DFT-r2SCAN gives Pt (-2.4% [110] uniaxial strain) a DOS within ~0.2 eV of E$_F$ of 1.686 states/eV per atom, a ⟨v$_F$⟩ of 4.411 10⁵ m/s, a polarization-averaged intraband plasma energy of 8.975 eV, a direction-averaged ρλ of 3.701 10⁻¹⁶ Ω m², a strain energy E$_s$ of 5.197 meV/atom and a uniaxial normal stress (compression negative) of -5.300 GPa. In the lab, unstrained Pt (fcc, Fm-3m) shows a plasma energy of 5.15 eV (optical).
DFT-PBEsol predicts that Ru$_2$Cu in P$\bar{3}$m1, trigonal has a DOS within ~0.2 eV of E$_F$ of 1.100 states/eV per atom, a ⟨v$_F$⟩ of 4.045 10⁵ m/s, an arithmetic mean of the Voigt and Reuss shear moduli of 120.1 GPa, an aggregate Young's modulus Y (VRH) of 311.6 GPa, a C$_{11}$ of 480.9 GPa and a C$_{12}$ of 193.5 GPa.
DFT-r2SCAN gives Ta$_2$VWC$_2$ in P3m1, trigonal a DOS within ~0.2 eV of E$_F$ of 0.401 states/eV per atom, an arithmetic mean of the Voigt and Reuss shear moduli of 140.3 GPa, an aggregate Young's modulus Y (VRH) of 359.1 GPa, a C$_{11}$ of 495.4 GPa, a C$_{12}$ of 165.3 GPa and a C$_{13}$ of 156.2 GPa.
DFT-PBE gives TiMo$_3$ in Cmmm, orthorhombic a DOS within ~0.2 eV of E$_F$ of 0.873 states/eV per atom and a ⟨v$_F$⟩ of 4.556 10⁵ m/s.
DFT-PBEsol gives Ir (pressure: 7.5 GPa) a DOS within ~0.2 eV of E$_F$ of 0.866 states/eV per atom, a ⟨v$_F$⟩ of 8.235 10⁵ m/s, a polarization-averaged intraband plasma energy of 10.94 eV and a direction-averaged ρλ of 3.630 10⁻¹⁶ Ω m². In experiments on Ir (Fm-3m), the product of resistivity and mean free path is 3.8 10⁻¹⁶ Ω m² (film, 295 K, by Fuchs' model, Fuchs-Sondheimer fit of resistivity against thickness).
DFT (LDA) gives Pd2CuSb in P3m1 a DOS within ~0.2 eV of E$_F$ of 0.444 states/eV per atom and a ⟨v$_F$⟩ of 5.417 10⁵ m/s.
DFT-r2SCAN gives RuO2 in P42/mnm (+0.75% uniaxial strain along [110]) a DOS within ~0.2 eV of E$_F$ of 0.496 states/eV per atom, a polarization-averaged intraband plasma energy of 3.440 eV, a direction-averaged ρλ of 13.79 10⁻¹⁶ Ω m², a strain energy E$_s$ of 0.827 meV/atom and a uniaxial normal stress (compression negative) of 3.403 GPa. Experimentally, unstrained RuO2 (P42/mnm) has a plasma energy of 5.22 eV (Drude term of Drude-Lorentz fit, bulk).
DFT-PBEsol gives LiAg$_2$Al in Fm$\bar{3}$m, cubic a DOS within ~0.2 eV of E$_F$ of 0.269 states/eV per atom, a ⟨v$_F$⟩ of 12.14 10⁵ m/s, an arithmetic mean of the Voigt and Reuss shear moduli of 37.65 GPa, an aggregate Young's modulus Y (VRH) of 98.69 GPa, a C$_{11}$ of 109.4 GPa and a C$_{12}$ of 75.47 GPa.
DFT-r2SCAN gives MoP in P-6m2 (+1.6% uniaxial strain along [0001], other dimensions held) a DOS within ~0.2 eV of E$_F$ of 0.370 states/eV per atom, a ⟨v$_F$⟩ of 6.423 10⁵ m/s, a strain energy E$_s$ of 5.847 meV/atom and a uniaxial normal stress (compression negative) of 7.943 GPa.
DFT-r2SCAN predicts that CsCdH3 in Pm-3m has a DOS within ~0.2 eV of E$_F$ of 0.052 states/eV per atom.
DFT-PBE predicts that Nb (-3% [110] uniaxial strain) has a DOS within ~0.2 eV of E$_F$ of 1.504 states/eV per atom and a ⟨v$_F$⟩ of 5.556 10⁵ m/s.
DFT-r2SCAN gives AuCu$_2$In in P3m1, trigonal (lattice fixed to that of AuAg$_2$In) a DOS within ~0.2 eV of E$_F$ of 0.291 states/eV per atom.
DFT-PBEsol predicts that MAX-phase Ti$_2$CGe (pressure: 6 GPa) (remark: doubtful) has a DOS within ~0.2 eV of E$_F$ of 0.375 states/eV per atom.
DFT-PBE gives WNbC$_2$ in P$\bar{6}$m2, hexagonal a DOS within ~0.2 eV of E$_F$ of 0.506 states/eV per atom and a ⟨v$_F$⟩ of 3.708 10⁵ m/s.
DFT-r2SCAN predicts that hexagonal WC (-2.4% [0001] uniaxial strain) has a DOS within ~0.2 eV of E$_F$ of 0.144 states/eV per atom, a strain energy E$_s$ of 18.41 meV/atom and a uniaxial normal stress (compression negative) of -23.61 GPa.
DFT-PBEsol gives ZrMoSi$_2$ in R$\bar{3}$m, rhombohedral (lattice fixed to that of ZrTaSi$_2$) a DOS within ~0.2 eV of E$_F$ of 0.638 states/eV per atom, a ⟨v$_F$⟩ of 3.312 10⁵ m/s, an arithmetic mean of the Voigt and Reuss shear moduli of 42.51 GPa, an aggregate Young's modulus Y (VRH) of 114.6 GPa, a C$_{11}$ of 188.1 GPa and a C$_{12}$ of 83.22 GPa.